1. cubic zirconia: HSE06@PBE theoretical band gap E_g 5.32 eV [experiment: band gap 5.8 eV (cubic fluorite, indirect)]
2. AuAg3In in R3m, +1.5% biaxial strain in the (0001) plane: r²SCAN theoretical band gap E_g 0.00 eV
3. Zr3Si3N8 in Pm: PBE0@PBE theoretical band gap E_g 3.82 eV
4. ordered Sc₀.₆Ga₀.₄N in I4/mmm, on the lattice of Sc3In2N5: HSE03 theoretical band gap E_g 0.86 eV
5. AlLi₃ in I4/mmm: GGA-PBE theoretical band gap E_g 0.00 eV
6. InGa3Se3S in P3m1, +4.5% shear strain between [11-20] and [0001]: r2SCAN+rVV10 theoretical band gap E_g 0.93 eV
7. GaHgSeTe in C2, on the lattice of InGaSeTe: HSE06@PBE theoretical band gap E_g 1.29 eV
8. Ni₂NbSc in Pm, -2.4% uniaxial strain along [100]: GGA-PBEsol theoretical band gap E_g 0.00 eV
9. NbLi₃S₄ in P4̄3m, +1.5% biaxial strain in the (001) plane: GW (G0W0@PBE) theoretical band gap E_g 5.09 eV
10. ZnSnSeTe in P-6m2: rev-vdW-DF2 (remark: doubtful: the gap is so narrow that the bands may be crossed or inverted) theoretical band gap E_g 0.05 eV
11. carbon disulfide (CS₂) in Ima2: HSE06@PBE theoretical band gap E_g 2.64 eV
12. YNbO4 in P21, -2% biaxial strain in the (001) plane: HSE06@PBE theoretical band gap E_g 4.70 eV [experiment: unstrained YNbO4 (C2/c): band gap 4.4 eV (transmittance)]